Calculated properties

[MGGAC] NiAuTe [F-43m]: mean density of states in a window of roughly ±0.2 eV centred on EF = 0.510 states/eV per atom, avg. Fermi velocity vF = 6.132 10⁵ m/s
[rVV10] ordered TiIn0.5Ga0.5 [P4/mmm, tetragonal]: computed electronic band gap = 0.0 eV
[r2SCAN] ordered Ta1.5Nb1.5Ir [Pmm2, orthorhombic]: electron-phonon resistivity at 300 K = 22 μΩ cm
[r2SCAN] Sr3AsBi [Pmmn, orthorhombic]: E_form = -1.2 eV atom⁻¹
[PBEsol] Sc3In3Al2N8 [P2/m], -2% uniaxial strain along [010]: static εr = 57
[LDA] galena (PbS) [Fm-3m, cubic]: volume = 25 A^3/atom; vs experimental value: volume = 25.98 Å³/atom (200 K, diffraction)
[RPA@r2SCAN] K2RhO2F [P-3m1]: E_form = -1.8 eV atom⁻¹
[r2SCAN+SOC] ZnPd2Cu [Fm-3m], -1.6% biaxial strain in the (110) plane: volume = 13 A^3/atom
[SOGGA11] PdSrO3 [C2/m, monoclinic], under biaxial strain of +1% in the (010) plane: computed electronic band gap = 1.4 eV
[PET-OMAD-S (machine-learned potential)] ordered KLiSe0.75S0.25 [I4mm, tetragonal]: incompressibility = 25 GPa
[r2SCAN] Pt2SeS [Fmmm], -0.75% uniaxial strain along [100]: E_strained − E_unstrained = 0.503 meV per atom, longitudinal stress in uniaxial tension (+) or compression (−) = -1.069 GPa
[LDA] L12 Pd3Fe [Pm-3m, cubic], under biaxial strain of +4.5% in the (110) plane: mean density of states in a window of roughly ±0.2 eV centred on EF = 1.128 states/eV per atom, avg. Fermi velocity vF = 2.620 10⁵ m/s, spin polarisation in the vicinity of the Fermi level = -54.15 %, maximum local spin moment = 3.167 μ_B, E_strained − E_unstrained = 58.53 meV per atom, avg. in-plane stress (+ = tension) = 14.65 GPa; vs experimental value: unstrained Pd3Fe (Pm-3m): ordered moment = 2.86 μB (for Fe, ordered alloy, neutron diffraction)
[PET-OMat-S (machine-learned potential)] BiY2O2 [I4/mmm, tetragonal], under uniaxial strain of +3% in the [100] direction: volume = 21 A^3/atom
[HSE06] ScZr2Ge6 [P6/mmm]: mean density of states in a window of roughly ±0.2 eV centred on EF = 0.468 states/eV per atom
[PBEsol] SnTaBa2O6 [P4/mmm, tetragonal]: second-order elastic constant C33 = 200.8 GPa, second-order elastic constant C44 = 66.12 GPa, VRH Poisson's ratio = 0.247, speed of sound (longitudinal, polycrystalline) = 5.527 km/s, shear sound speed (polycrystalline) = 3.204 km/s, Debye temperature from elastic constants = 435.5 K
[PBEsol] Zn2HgS2Se [Imm2, orthorhombic]: volume = 22 A^3/atom